First-principles data

| crystal | symmetry | lab value | functional | remark | result |
|---|---|---|---|---|---|
| MgNi4S5 | P63/mmc | - | r²SCAN+rVV10 | - | largest atomic magnetic moment 1.33 μB; spontaneous magnetization 0.00 T |
| Cr2WO6 | Pbcn | Cr2WO6 (P42/mnm): ordered moment = 2.14 μB (for Cr, 4.2 K) | r²SCAN+U | - | largest atomic magnetic moment 2.30 μB; spontaneous magnetization 0.00 T; energy change from FM to the most stable non-FM ordering -7 meV per magnetic atom |
| tetragonal Cr9 Ga2 Si1 | P4₂/mmc | - | r2SCAN meta-GGA | - | largest atomic magnetic moment 2.41 μB; spontaneous magnetization 0.00 T; magnitude of the spin polarization at the Fermi level 4 %; energy change from FM to the most stable non-FM ordering -81 meV per magnetic atom |
| trigonal Br2 Mn1 | P3̄ | Br2 Mn1 (CdI2 type, P-3m1): ordered moment = 5 μB (for Mn) | r²SCANh | - | largest atomic magnetic moment 4.55 μB; spontaneous magnetization 0.52 T; energy change from FM to the most stable non-FM ordering -15 meV per magnetic atom |
| tetragonal Cu1 V1 | P4/nmm | - | r2SCAN meta-GGA | - | largest atomic magnetic moment 0.83 μB; spontaneous magnetization 0.00 T; magnitude of the spin polarization at the Fermi level 0.00 %; energy change from FM to the most stable non-FM ordering -9 meV per magnetic atom |
| monoclinic Cl4 Mn3 Te2 | P2₁/c | - | r²SCAN+rVV10 | - | largest atomic magnetic moment 4.33 μB; spontaneous magnetization 0.00 T; energy change from FM to the most stable non-FM ordering -66 meV per magnetic atom |
| tetragonal Al2 In1 Mn1 | P4/nmm | - | r2SCAN meta-GGA | the magnetic order is undecided | largest atomic magnetic moment 3.27 μB; spontaneous magnetization 0.04 T; magnitude of the spin polarization at the Fermi level 0.00 %; energy change from FM to the most stable non-FM ordering -25 meV per magnetic atom |
| Heusler Co₂TiSn | Fm3̄m | ordered moment = 1.03 μB (for Co, Moment per Co), saturation moment per atom = 0.4875 μB (L2_1 full Heusler) | GGA-PBEsol | - | largest atomic magnetic moment 1.03 μB; spontaneous magnetization 0.43 T; magnitude of the spin polarization at the Fermi level 84 %; energy change from FM to the most stable non-FM ordering 45 meV per magnetic atom |
| orthorhombic Co2 Mn1 Si1 | Cmcm | Co2 Mn1 Si1 (Fm-3m): saturation magnetisation = 1.282 T (bulk); Co2 Mn1 Si1 (Heusler, Fm-3m): ordered moment = 3.57 μB (for Mn) | r2SCAN meta-GGA | - | largest atomic magnetic moment 3.14 μB; spontaneous magnetization 1.33 T; magnitude of the spin polarization at the Fermi level 99 %; energy change from FM to the most stable non-FM ordering 110 meV per magnetic atom |
| 2H-BaMnO₃ | P6₃/mmc | ordered moment = 1.31 μB (for Mn, 1.7 K, neutron powder diffraction) | r²SCAN+U | - | largest atomic magnetic moment 2.54 μB; spontaneous magnetization 0.00 T; energy change from FM to the most stable non-FM ordering -106 meV per magnetic atom |
| tetragonal Pt2 Sc1 Ti1 | I4/mmm | - | r2SCAN meta-GGA | - | largest atomic magnetic moment 0.61 μB; spontaneous magnetization 0.00 T; magnitude of the spin polarization at the Fermi level 0.00 %; energy change from FM to the most stable non-FM ordering -8 meV per magnetic atom |
| monoclinic Fe1 O5 Sr1 V1 | C2/c | - | r²SCAN+U | - | largest atomic magnetic moment 3.80 μB; spontaneous magnetization 0.00 T; energy change from FM to the most stable non-FM ordering -164 meV per magnetic atom |